Calculated properties

## magnesium gallium sulfide (space group I-4, tetragonal)
r2SCAN results
volume: 22.2 Å^3/atom
expt.: MgGa2S4 (C2/c): volume 20.81 Å³/atom (diffraction)

## Ga4Li3 (space group P-4m2, tetragonal)
r2SCAN results
volume: 15.9 Å^3/atom